First-principles data

| Crystal | Symmetry | Case | Method | Remark | Result | experiment |
|---|---|---|---|---|---|---|
| YScAlN₃ | Imm2 | - | PBEsol | doubtful: it includes the strain energy of another functional's geometry | ΔE_f -1.80 eV per atom | - |
| cristobalite-type boron orthophosphate | - | +1.5% (001) biaxial strain | r2SCAN | - | average volume per atom 10.8 Å^3/atom | unstrained BPO4 (I-4): volume 10.38 Å³/atom (diffraction) |
| BaSrTa₂O₆ | P4/mmm | +0.8% [100] uniaxial strain | PBEsol | - | strain energy 0.688 meV atom⁻¹; uniaxial stress (tension positive) 2.338 GPa | - |
| GaAlNSb | P6̄m2 | - | RPBE | - | ΔE_f 0.74 eV per atom | - |
| Ti₃Ta₃Ru₄Cu₂ | P3̄m1 | - | r2SCAN | doubtful: the average over energy may be far from the value at the Fermi level itself, and can even change the other way | DOS within ~0.4 eV of E_F 0.509 states/eV per atom | - |
| Ta₂HfN₃ | P6̄m2 | - | PET-OMat-S (machine-learned potential) | - | C44 158.2 GPa; ν (Hill average) 0.292; aggregate compressional wave velocity V_P 5.776 km s⁻¹; polycrystalline transverse sound velocity 3.133 km s⁻¹; Debye temperature from elastic constants 463.8 K | - |
| GaAl₃As₄ | Amm2 | under biaxial strain of +2.4% in the (100) plane, other dimensions fixed | PBEsol | - | average in-plane stress (tensile positive) 3.768 GPa | - |
| NbSi₅C₃Ge₃ | P3m1 | +3.6% (0001) biaxial strain | RPBE | - | DOS within ~0.4 eV of E_F 0.269 states/eV per atom | - |
| ZrSiO | P4/nmm | - | MACE-MPA-0 (machine-learned potential) | - | ΔE_f -1.86 eV per atom | - |
| Mg₄InNbO₈ | I4̄ | - | PBE | doubtful | hole conductivity effective mass (directional harmonic mean) 3.735 m₀ | - |
| KCdI₃ | Pm3̄m | at p = 2 GPa | CHGNet 0.3.0 (machine-learned potential) | without LO-TO splitting | top zone-centre optical mode 119 cm^-1 | - |
| AlBiFe₂O₆ | R3 | uniaxial ε_[0001] = +1.5%, ε_⊥ = 0 | PBEsol | - | theoretical band gap E_g 0.45 eV | - |
| WTiCAl | R3m | - | PBE | - | ΔE_f -0.41 eV per atom | - |
| YScInN₃ | Pm | - | MACE-MPA-0 (machine-learned potential) | - | lowest q = 0 optical phonon frequency ν_opt (minus sign if imaginary) 94.99 cm^-1 | - |
| cubic PbHfO3 | Pm-3m | at 12 GPa | PET-OMAD-S (machine-learned potential) | - | average volume per atom 13.1 Å^3/atom | PbHfO3 (Pbam) at ambient pressure: volume 14.12 Å³/atom (diffraction) |
| Ge4SSeTe2 | - | sheet, +1.6% biaxial strain in its plane | rev-vdW-DF2 | - | electron affinity χ 3.94 eV | - |